{"formula": "alpha-ZrSi", "sg": "Pnma", "xc": "DFT (PBEsol)", "DOS near EF (about ±0.2 eV) [states/eV per atom]": 0.270}
{"formula": "NbVO5", "sg": "Cm", "xc": "HSE06 hybrid DFT", "theoretical largest energy gap near the Fermi level [eV]": 3.188, "theoretical energy of the lowest unoccupied state relative to the highest occupied state [eV]": 3.188}
{"formula": "In2Ga2Te3Se", "sg": "Fmm2", "xc": "PET-OMAD-S (machine-learned potential)", "remark": "doubtful: the cell and its end members may not have kept one structure", "mixing energy relative to InGaSe2 and InGaTe2 in the I4/mcm structure [meV atom⁻¹]": 7.590}
{"formula": "HfZr5N6", "sg": "C2/m", "case": "C substituting for N (next to 6 Zr), 8.33% C doping", "xc": "r²SCAN+rVV10", "DOS near EF (about ±0.4 eV) [states/eV per atom]": 0.306}
{"formula": "ZrNi4As2", "sg": "P4_2/mnm", "case": "Al substituting for Ni, 12.5% Al doping", "xc": "BLYP", "DOS near EF (about ±0.4 eV) [states/eV per atom]": 0.571}
{"formula": "scheelite-type LuVO4", "sg": "I4_1/a", "case": "(0 0 1) face, slab thickness = 5.5 Å", "xc": "PET-MAD-S 1.6 (machine-learned potential)", "surface energy per unit area [J/m^2]": 0.80}
{"formula": "Ti5VN6", "sg": "C2/m", "case": "(1 0 0) face, slab thickness = 6.3 Å", "xc": "r2SCAN meta-GGA", "mean nearest-neighbor separation [Å]": 2.044, "separation of the film's two opposite outermost atomic planes [Å]": 4.372, "minimum atomic pair distance r_min [Å]": 1.972}
{"formula": "NbAs", "sg": "I4_1md", "xc": "DFT-LDA", "remark": "doubtful: it includes the strain energy of another functional's geometry", "formation energy [eV/atom]": -0.76}
{"formula": "corundum-type In2O3", "case": "(0001) face, slab thickness = 7.3 Å", "xc": "DFT (PBEsol)", "theoretical min. direct gap [eV]": 1.603, "lab value": "bulk In2O3 (Ia-3): band gap = 2.93 eV (single crystal, photoelectron spectroscopy)"}
{"formula": "TlInZr2O6", "sg": "Amm2", "xc": "DFT (PBEsol)", "formation energy [eV/atom]": -2.32}
{"formula": "PtSeTe", "sg": "P3m1", "case": "2D sheet, 1-layer", "xc": "rev-vdW-DF2", "DOS near EF (about ±0.2 eV) [states/eV per atom]": 0.286}
{"formula": "HfS3", "sg": "P2_1/m", "case": "2D sheet, 2L", "xc": "DFT (PBEsol)", "conduction band minimum below the vacuum level [eV]": 4.93}
{"formula": "SnGeSTe", "sg": "R3m", "case": "(11-20) face, slab thickness = 8.3 Å", "xc": "DFT (PBEsol)", "conduction band minimum below the vacuum level [eV]": 4.06}
{"formula": "1T-HfS2", "sg": "P-3m1", "case": "sheet, 5 layers", "xc": "PBE+D3(BJ)", "theoretical min. direct gap [eV]": 1.832}
{"formula": "Lu4ScGaAl2O12", "sg": "R3", "xc": "rev-vdW-DF2", "CBM effective mass [m_e]": 0.45}
{"formula": "rock-salt HfN", "sg": "Fm-3m", "case": "(0 0 1) face, slab thickness = 13.6 Å", "xc": "RPBE", "work function φ [eV]": 1.80, "lab value": "HfN (Fm-3m): work function = 3.7 eV"}
{"formula": "Pt2Si3", "sg": "P6_3/mmc", "case": "(0001) face, slab thickness = 18.1 Å", "xc": "r2SCAN meta-GGA", "DOS near EF (about ±0.2 eV) [states/eV per atom]": 0.291}
{"formula": "ZrTiSi4", "sg": "Amm2", "case": "(010) surface, 5.4 Å film", "xc": "DFT (PBE)", "DOS near EF (about ±0.2 eV) [states/eV per atom]": 0.817}
{"formula": "Cd2AuAg", "sg": "Fm-3m", "xc": "r2SCAN meta-GGA", "DOS near EF (about ±0.4 eV) [states/eV per atom]": 0.240}
{"formula": "chalcopyrite CdGeP2", "sg": "I-42d", "xc": "PBE0", "theoretical energy gap [eV]": 2.28, "lab value": "band gap = 1.72 eV (chalcopyrite, 300 K, direct, undoped)"}
{"formula": "TiBr3", "case": "Pb substituting for Ti in a sheet, 1 of 8 replaced", "xc": "revPBE", "work function φ [eV]": 4.79}
{"formula": "TiVO4", "sg": "P2_1", "xc": "DFT (PBEsol)", "mean nearest-neighbour (NN) distance of vanadium for a coordination number of 6 [Å]": 1.912}
{"formula": "CdHgSe2", "sg": "P3m1", "case": "(11-20) face, slab thickness = 8.8 Å", "xc": "Stillinger-Weber (force field)", "surface energy per unit area [J/m^2]": 0.66}
{"formula": "BiSb3SeTe5", "sg": "Cm", "case": "(0 1 0) face, slab thickness = 4.3 Å", "xc": "PBE+D4", "theoretical min. direct gap [eV]": 1.248}
{"formula": "orthorhombic MoGe2", "case": "(1 0 0) face, slab thickness = 9.5 Å", "xc": "DFT (PBEsol)", "DOS near EF (about ±0.2 eV) [states/eV per atom]": 0.592}
{"formula": "MnCoCuAl", "sg": "P4mm", "xc": "DFT (PBE)", "remark": "not the ground state", "formation energy [eV/atom]": -0.16}
{"formula": "Ta6Mo", "sg": "C2/m", "case": "(0 0 1) face, slab thickness = 7.2 Å", "xc": "DFT (PBE)", "remark": "doubtful: it includes the strain energy of another functional's geometry", "surface energy per unit area [J/m^2]": 2.85}
{"formula": "ScIn3AlN5", "sg": "R3m", "case": "neutral O interstitial, 30-atom cell, from the pure elements", "xc": "DFT-LDA", "remark": "doubtful: it includes the strain energy of another functional's geometry", "formation energy E_f [eV]": -1.50}
{"formula": "ZrSnSe4", "sg": "C2/m", "case": "2D sheet, 1-layer", "xc": "PBE+D3(BJ)", "work function φ [eV]": 5.82}
{"formula": "TiNi2Al3", "sg": "P-3m1", "xc": "DFT (PBE)", "formation energy [eV/atom]": -0.31}
{"formula": "orthorhombic PtSi", "sg": "Pnma", "xc": "DFT (PBE)", "DOS near EF (about ±0.2 eV) [states/eV per atom]": 0.223}
{"formula": "VNbSe4", "sg": "Cmmm", "case": "(1 0 0) face, slab thickness = 8.7 Å", "xc": "DFT (PBEsol)", "mean nearest-neighbor separation [Å]": 2.427, "separation of the film's two opposite outermost atomic planes [Å]": 8.372, "minimum atomic pair distance r_min [Å]": 2.347}